Li2MgPb (Fm-3m, #225) by GGA-PBEsol -> cell volume per atom 19.4 Å³ per atom [expt.: volume 19.49 Å³/atom (diffraction)]
B2 CoAl (Pm-3m, #221) by GGA-PBE (remark: doubtful) -> mean Fermi velocity ⟨v_F⟩ 2.923 10⁵ m/s
PbGe3 (P3m1) by PBE+D3(BJ) -> Debye temperature Θ_D from the average sound velocity 219.9 K
V2TaNbO8 (Imm2, #44), spins ferromagnetic by RPBE -> calculated E_gap 0.00 eV
Sn3GeSe4 (Pm, #6) by r2SCAN+rVV10 -> cell volume per atom 26.3 Å³ per atom
matlockite-type BaFCl by GGA-PBE -> lattice parameter a 4.426 angstrom, lattice parameter c 7.320 angstrom, density 4.441 g/cm³, mean nearest-neighbour distance 2.861 angstrom [expt.: a = 4.391 Å (PbFCl type), density 4.51 g/cm³ (tetragonal, 291 K)]
Hf2Nb (P-3m1, #164), at 4 GPa by PW91 -> DOS within ~0.2 eV of E_F 0.933 states/eV per atom
GaAlPSb (Pmm2, #25) by r2SCAN+D3(BJ) -> transverse sound velocity v_t of the polycrystalline aggregate 3.135 km/s, Debye temperature Θ_D from the average sound velocity 358.4 K
CSi3 (R3m, #160) by PET-MAD-S 1.6 (machine-learned potential) (remark: without LO-TO splitting) -> maximum zone-center phonon frequency (no LO-TO splitting) 768 1/cm
Pd3Hg (I4/mmm) by GGA-PBEsol -> cell volume per atom 15.7 Å³ per atom
wurtzite CdTe by GGA-PBEsol -> bulk modulus B 42 GPa [expt.: CdTe (zincblende, F-43m): bulk modulus 42 GPa (powder, high-pressure XRD)]
ScSr2VO6 (P4/mmm, #123), at 6 GPa by GGA-PBE -> lattice parameter a 3.962 angstrom, lattice parameter c 7.816 angstrom, density 4.968 g/cm³, mean nearest-neighbour distance 2.075 angstrom, shortest Sr–neighbor distance in the first coordination shell 2.740 angstrom, largest Sr–ligand distance in the first coordination shell 2.826 angstrom
MgPbZn2Te4 (P-4m2, #115) by GGA-PBE (remark: without LO-TO splitting) -> maximum zone-center phonon frequency (no LO-TO splitting) 266 1/cm
Hf4SO7 (P1, #1), -2% uniaxial strain along [010] by DFT-LDA -> calculated lowest direct bandgap 3.278 eV
Ru4GePb (P-6, #174) by GGA-PBEsol -> calculated E_gap 0.00 eV
ZrSnSe2Te2, 2D form, +2.4% uniaxial strain along a shortest lattice vector by GGA-PBE (remark: doubtful) -> DOS within ~0.2 eV of E_F 0.313 states/eV per atom